Formula; Symmetry; Case; Method; Remark; Result; experiment
triclinic MnScTiO₅; P1̄, No. 2; -; r2SCAN+U; -; "largest atomic moment 3.29 μB; magnetisation 0.00 T; lead of parallel spins over the best other order -3 meV per magnetic atom"; -
monoclinic Ni₃RuSb₃; C2/m, No. 12; -; r2SCAN+rVV10; -; volume 16.1 Å³/atom; -
monoclinic SrV₂O₅; C2/c, No. 15; -; r2SCAN+U; the magnetic order is undecided; magnetic moment 0.25 μB/atom; -
rhombohedral Zr₃N₂; R3̄c, No. 167; -; r2SCAN meta-GGA; -; "shear modulus 121.9 GPa; Young's modulus 306 GPa"; -
cubic CsSrH₃; Pm3̄m, No. 221; -; SCAN; -; volume 22.6 Å³/atom; -
orthorhombic BiRu₂O₅; Pnma, No. 62; -; r2SCAN+rVV10; -; formation energy -1.16 eV/atom; -
Fe3InRh2O9; R-3c; -; r2SCAN+U; -; bulk modulus 205 GPa; -
monoclinic PdInF₅; C2/c, No. 15; -; r2SCAN meta-GGA; -; "largest atomic moment 1.38 μB; magnetisation 0.00 T; lead of parallel spins over the best other order -41 meV per magnetic atom"; -
tetragonal ScZn₂Ge₃; I4/mmm, No. 139; -; r2SCAN meta-GGA; -; volume 18.6 Å³/atom; -
LiInTe2; P-4m2; -; r2SCAN+rVV10; -; volume 32.4 Å³/atom; -
SrNi2H6; P6/mmm; -; r2SCAN meta-GGA; -; formation energy -0.34 eV/atom; -
triclinic lanthanum nickel manganite (La₂NiMnO₆); P1̄, No. 2; -; PBE0; -; computed band gap 3.28 eV; La2NiMnO6 (P21/c): band gap 1.4 eV
orthorhombic CrRu₂Rh₂; Cmcm, No. 63; -; r2SCAN meta-GGA; -; magnetic moment 0.00 μB/atom; -
triclinic BaNi₃Se₄; P1̄, No. 2; -; r2SCAN meta-GGA; -; formation energy -0.82 eV/atom; -
rhombohedral Nb₁₅Al₃Sn₂; R32, No. 155; (011̄8)-oriented surface; r2SCAN meta-GGA; -; surface energy 2.12 J/m2; -
monoclinic Na₁₅Zr₈O₂₄F; Cm, No. 8; -; HSE06 hybrid DFT; -; formation energy -2.59 eV/atom; -